First-principles data

formula  space group  system  measured  functional  remark  theoretical band gap [eV]
Cd2 Se1 Te1  R3m  -  -  HSE06@PBE  -  0.80
Al1 As2 In2 Sb1  Imm2  -  -  DFT-PBE  doubtful: the gap is so narrow that the bands may be crossed or inverted  0.03
bridgmanite (MgSiO3)  Pnma  at 2.5 GPa  MgSiO3 (enstatite, Pbca) at ambient pressure: band gap 8.8 eV (300 K, normal-incidence specular reflectance)  HSE06@PBE  -  8.16
C2 Ge5 Si1  R3m  -  -  AM05  -  0.00
Hf1 O6 Pb2 Ti1  Fm-3m  -  -  DFT-r2SCAN  -  2.82
wolframite nickel tungstate  -  FM ordering  NiWO4 (P2/c): optical gap 3.0 eV (from a Tauc plot that assumes an indirect gap, at room temperature, by optical absorption, on a platelet of compacted powder)  DFT-HSE06  -  3.22
Hf4TiB5  Immm  -  -  LAK  -  0.00
Hf2 Mo1 Si4 Ta1  Pmm2  -  -  WC  -  0.00
Hf1 O6 Sn2 Ti1  Amm2  -  -  PBEsol+U  -  1.99
Hf1 Si4 Ti2 Zr1  Pmmm  -  -  optB86b-vdW  -  0.00
Re1 Se1 Te3 W1  P3m1  -  -  DFT (LDA)  -  0.00
hafnium silicate  I-4m2  -  HfSiO4 (amorphous): band gap 6.0 eV  PBE0@PBE  -  6.60
Hf2 K1 O6 Y1  P4/mmm  -  -  HSE06@PBE  -  4.92
Mo1 S1 Se1  P3m1  -  Mo1 S1 Se1 (P3m1): optical gap 1.78 eV (film, 1 layer, 0 K, photoluminescence of the neutral exciton)  HSE06@PBE  -  1.10
BP  F-43m  on the lattice of BAs  unstrained BP (F-43m): band gap 2.0 eV (298 K)  HSE06@PBE  -  2.15
lead indium tantalate  P4/mmm  -  -  r²SCAN+rVV10  -  1.78
SiGe  I-4m2  +3% uniaxial strain along [110]  Si0.5Ge0.5 (alloy, amorphous): optical gap 1.43 eV (film, hydrogenated a-Si,Ge:H, about 50 at.% Ge, magnetron sputtered, Tauc plot)  HSE06@PBE  -  0.84
Ge4 Pb1 Se2 Te3  Cm  -  -  DFT-PBEsol  -  0.25
S3 Se7 Sn5  P3m1  -  -  HSE06@PBE  -  1.29
spinel tin nitride  -  -  band gap 1.6 eV (powder, soft X-ray absorption and emission spectroscopy)  PBE0  -  2.34
Al4 P3 Sb1  Cm  lattice parameters set to Ga4P3Sb values  -  DFT-r2SCAN  -  0.98
Pb3 Si5  P3m1  lattice parameters set to Pb3Ge5 values  -  DFT (LDA)  -  0.00
Ag1 Al6 Hf4 Zn1  C2/m  under +1.5% shear between [010] and [100]  -  PW91  -  0.00
As2 Ga3 P1  P3m1  -  -  DFT-PBEsol  -  0.77
S1 Se1 W1  -  atomically thin sheet  -  DFT-PBEsol  -  1.81
Se4 Y2 Zn1  Fd-3m  -  -  HSE06@PBE  -  1.06
Sc2AlIn3N6  P1  +0.75% biaxial strain in the (010) plane  -  DFT-PBE  -  1.63
ZrTi3Si8  Amm2  -0.8% uniaxial strain along [010]  -  DFT (LDA)  -  0.00
B1 Ni1 Si2 Ti5  Amm2  -1% (001) biaxial strain  -  DFT (LDA)  -  0.00
orthorhombic tridymite (SiO2)  C2221  +1% biaxial strain in the (001) plane  unstrained SiO2 (hexagonal, P3121): band gap 8.9 eV (direct)  HSE06@PBE  -  7.38
Mo1 Te4 Ti1  P4/mmm  +0.75% (001) biaxial strain  -  vdW-DF-cx  -  0.00
Mg2 O6 Si1 Sn1  R3  -  -  HSE06@PBE  -  5.09